SCAN gives PtAg3 in Pm-3m a mean magnitude of the group velocity on the Fermi surface of 9.202 10⁵ m/s. SOGGA11-X gives HgZnTe₂ in P4̄m2, #115 (+3% (001) biaxial strain) a computed band gap of 2.38 eV. PBEsol gives Nb₁₀FeRe in I4/mmm, #139 a V/N of 16.6 A^3/atom. r²SCAN+rVV10 gives VMoSi₂ in Pmm2, #25 (remark: without LO-TO splitting) a highest-frequency Γ mode without LO–TO splitting of 450 cm⁻¹. r2SCAN predicts that KNa₂ZnH₅ in Immm, #71 (-1% (001) biaxial strain) has a cell parameter a of 3.614 Å, a cell length b of 5.722 Å, a unit-cell edge length c of 11.03 Å, a crystal density of 2.263 g/cm^3, a mean nearest-neighbour distance of 2.068 Å and a shortest bond length from K to its first coordination sphere of 2.760 Å. optB88-vdW predicts that Sb3S2 in I4/mmm has a N(E) within ~0.2 eV of E_F of 0.357 states/eV per atom. HSE06 gives HfMoSn₂S₈ in C2/m, #12 a V/N of 23.1 A^3/atom. PET-OMAD-S (machine-learned potential) predicts that ScGe in P2₁/m, #11 has a V/N of 18.5 A^3/atom. As measured, MgZnO2 (alloy, P63mc) has a band gap of 4.5 eV (film). revPBE0 gives MgZnO₂ in Cmmm, #65 (+1% biaxial strain parallel to (001), zero out-of-plane strain) a computed band gap of 4.49 eV. HSE06 gives Pt₂In₂Sn in P3̄m1, #164 (remark: doubtful: it includes the strain energy of another functional's geometry) an E_f of -0.56 eV per atom. r2SCAN predicts that orthorhombic BeSiN₂ (+0.8% (001) biaxial strain) has a lowest zone-centre optic mode frequency (negative when imaginary) of 304.3 cm⁻¹, a mean electronic dielectric constant ε_∞ of 4.279 and a polarization-averaged long-wavelength refractive index of 2.068. PBEsol predicts that Hf₃NbAl₂C₂ in P3m1, #156 has a lowest zone-centre optic mode frequency (negative when imaginary) of 59.46 cm⁻¹, a ρ_ph(300 K) in the ab plane of 19.52 μΩ-cm, a c-axis electron-phonon resistivity at 300 K of 44.64 μΩ-cm, a λ_ep of 0.293 and a conduction-electron mean free path at 300 K of 9.896 nm.